Crystal  Space group  System  Method  Remark  Result  expt.
La4Se3SCl4  Pm  +2.4% biaxial strain in the (001) plane, other dimensions held  DFT-PBEsol  without LO-TO splitting  highest phonon wavenumber at q = 0 (without LO–TO splitting) 230 cm^-1  -
SrPdSb  P63/mmc  -  DFT-PBEsol  -  volume 26.5 A^3/atom  -
tetradymite (Bi2Te2S)  R-3m  uniaxial strain ∥ [11-20]: -3%, transverse dimensions constant  DFT (LDA)  -  calculated energy gap 0.25 eV  unstrained Bi2Te2S (R-3m): band gap = 0.22 eV (polycrystal, from the Seebeck coefficient against temperature)
Mg3AsClI2  Pm  -  PET-OMAD-S+D3(BJ) (machine-learned potential)  -  volume 30.1 A^3/atom  -